GFN1-xTB (tight binding) predicts that ordered W$_{0.5}$Mo$_{0.5}$Se$_{2}$ [P-6m2] has a V/N of 19.3 Å³ per atom. EAM (force field) predicts that Mo2 W1 [P-3m1] (-1% isotropic strain within the (0001) plane) has a strain energy E$_{s}$ of 4.881 meV/atom and an average of the two in-plane principal stresses (tension taken as positive) of -4.951 GPa. PBE gives C1 Nb1 Ti1 [P3m1] (-1.5% isotropic strain within the (0001) plane) a (0001) out-of-plane strain of 0.752 %. HSE06@PBE predicts that BaHCl [P4/nmm] has a calculated E$_{gap}$ of 4.58 eV. Experiment gives unstrained GaAs (zincblende, F-43m) a band gap of 1.43 eV. PBEsol gives zinc-blende gallium(III) arsenide (+4.5% [110]/[001] shear strain) a calculated direct band gap of 0.212 eV. r2SCAN predicts that ScAlN2 [P3m1] (+1.5% biaxial strain in the (0001) plane) has a V/N of 12.5 Å³ per atom. PET-MAD-S 1.6+D3(BJ) (machine-learned potential) predicts that ordered GaTe$_{0.5}$Se$_{0.5}$ [P6$_{3}$mc] (+3% isotropic strain within the (0001) plane) has a V/N of 28.4 Å³ per atom. PBE+D3 gives SiS$_{2}$ (silicon disulfide) [P6$_{3}$/mmc] a mean density of states in a window of roughly ±0.2 eV centred on E$_{F}$ of 0.124 states/eV per atom and a total energy with respect to the Ibam structure of 535.4 meV/atom. SevenNet-0 (machine-learned potential) predicts that Li2 O6 Sb1 Ta1 [R3] (+2.4% isotropic strain within the (11-20) plane) has a strain energy E$_{s}$ of 10.57 meV/atom and an average of the two in-plane principal stresses (tension taken as positive) of 6.318 GPa. MACE-MPA-0 (machine-learned potential) predicts that Lu3NiGa5 [P-62m] (+1% uniaxial strain along [0001]) has a V/N of 18.5 Å³ per atom. LDA gives CuAu-ordered InGaSb2 [P-4m2] a lowest optical phonon frequency at Γ (imaginary shown as negative) of 41.83 1/cm. PET-OMat-S (machine-learned potential) predicts that Hf1 Si4 Ta1 W2 [Pm] has a lowest optical phonon frequency at Γ (imaginary shown as negative) of 78.67 1/cm. SevenNet-l3i5 (machine-learned potential) gives HfZrVNb2N5 [Imm2] a bulk elastic modulus of 261 GPa. HSEsol predicts that a freestanding sheet of F2 In1 (remark: doubtful: this k-mesh is coarse for a metal) has an electron work function of 4.78 eV. MACE-MPA-0 (machine-learned potential) gives Co1 Cu1 In3 [P3m1] ((11-20) plane strained biaxially by +2%, remaining dimensions unchanged) a strain energy E$_{s}$ of 8.769 meV/atom and an average of the two in-plane principal stresses (tension taken as positive) of 3.533 GPa. As measured, YH2 (Fm-3m) has a bulk modulus of 85.34 GPa (polycrystal, resonant ultrasound spectroscopy). optB88-vdW gives δ-YH2 [Fm-3m] a bulk elastic modulus of 92 GPa. In experiments on unstrained WS2 (P63/mmc), the smallest direct gap is 1.98 eV (300 K, A exciton transition energy, exciton binding not added). PBE+D3(BJ) gives WS$_{2}$ (tungsten disulphide) [P6$_{3}$/mmc] ((0001) plane strained biaxially by +1.6%, remaining dimensions unchanged) a calculated direct band gap of 1.632 eV. MACE-MPA-0 (machine-learned potential) gives InGaAl3N5 [R3m] (remark: without LO-TO splitting) a highest optical phonon frequency at Γ of 812 1/cm. PBEsol predicts that Ga2 In1 P3 [R3] has a directionally averaged hole effective mass (harmonic mean) of 0.221 m0. As measured, unstrained Al2O3 (corundum, R-3c) has a highest zone-centre phonon of 751 cm⁻¹ (ceramic, Raman backscattering). PBEsol predicts that Al2O3 [R3m] (-3% biaxial strain in the (0001) plane) (remark: without LO-TO splitting) has a highest optical phonon frequency at Γ of 977 1/cm. PBE gives Fe4 Mg1 Ni1 O8 [R3m] an a of 5.977 Å, a lattice constant c of 14.54 Å, a mass density of 4.812 g/cm^3, an avg. NN distance r$_{NN}$ of 1.954 Å, a minimum distance from Ni to its nearest neighbors of 2.042 Å and a distance from nickel to the furthest atom in its first coordination sphere of 2.095 Å. PBE predicts that CoRu [R-3m] (on the lattice of CoFe) has a total magnetic moment per atom of 0.00 Bohr magnetons per atom. PBE gives Ge2 N4 Sn1 [Pm] (ε_[100] = -2.25%, uniaxial) a calculated E$_{gap}$ of 0.91 eV. PW91 predicts that C3 Si2 Sn1 [P3m1] has a formation energy from the elements of 0.27 eV atom⁻¹. PET-OMat-S (machine-learned potential) predicts that β-silicon nitride (uniaxially strained by +3.6% along [11-20], zero transverse strain) has a strain energy E$_{s}$ of 16.56 meV/atom and an axial stress under uniaxial loading (tensile positive) of 13.71 GPa. HSE06@PBE predicts that Ge3SiO8 [C2/m] has a calculated direct band gap of 4.288 eV. PET-OMat-S (machine-learned potential) gives ordered TiNiGe$_{0.5}$Si$_{1.5}$ [Pm] (+1% isotropic strain within the (001) plane) a strain energy E$_{s}$ of 1.559 meV/atom and an average of the two in-plane principal stresses (tension taken as positive) of 1.731 GPa. Measurements on LaBi (rock salt (B1), Fm-3m) find a bulk modulus of 52 GPa (powder, high-pressure synchrotron XRD). PBE predicts that NaCl-type lanthanum bismuthide (same cell size and shape as LaSb) has a bulk elastic modulus of 59 GPa. PBE+U predicts that Co1 Gd10 Sn3 [P6$_{3}$/mmc] has a calculated k-mesh bandgap (can be wider than the actual bandgap, values under 0.1 eV given as 0) of 0.00 eV. PW91 gives La2 O6 Sn1 Sr1 [R32] an effective mass of electrons of 0.55 m0. PBEsol predicts that WCoAl2 [P4/mmm] has a mass density of 9.359 g/cm^3, an avg. NN distance r$_{NN}$ of 2.506 Å, an a of 2.738 Å, a lattice constant c of 7.022 Å and a mean distance d$_{avg}$ of the 8 nearest atoms from the W site of 2.777 Å. r2SCAN gives Ba1 Cu1 P1 [P6$_{3}$/mmc] (external pressure of 1 GPa) a V/N of 23.0 Å³ per atom.